At the PBEsol level, W2IrRu (P4/mmm) shows an elastic stiffness c13 of 253.6 GPa, an elastic stiffness c33 of 543.3 GPa, an elastic stiffness c44 of 208.9 GPa, an unscreened plasma energy averaged over polarisation directions of 7.702 eV, an intraband plasma frequency ω$_p$ (E ∥ ab) of 8.313 eV and a c-axis Drude plasma frequency of 6.304 eV.
At the r2SCAN-L level, Heusler AlCu$_2$Ti shows an average volume per atom of 13.5 Å^3/atom. In the lab, it shows a volume of 13.66 Å³/atom (diffraction).